Simulation summary

r2SCAN+rVV10 run on Ba3 N2 Sb2 Sr3 (No. 194) finished: formation energy = -1.14 eV/atom
DFT (r2SCAN) run on Ga1 Ge3 La3 (001) (No. 44) finished: surface energy = 0.67 J/m2
BSE on r2SCAN run on Zn2InPN4 (I-4) finished: linear dichroism of the N K edge = 0.44 Mb, depth of the N K edge's first peak under the conduction band by the Bethe-Salpeter equation = -1.7 eV
DFT (r2SCAN) run on Ba1 O7 Si2 Zn2 (No. 63) finished: volume = 14.0 Å³/atom; vs experiment: Ba1 O7 Si2 Zn2 (Cmc21): volume = 13.93 Å³/atom (diffraction)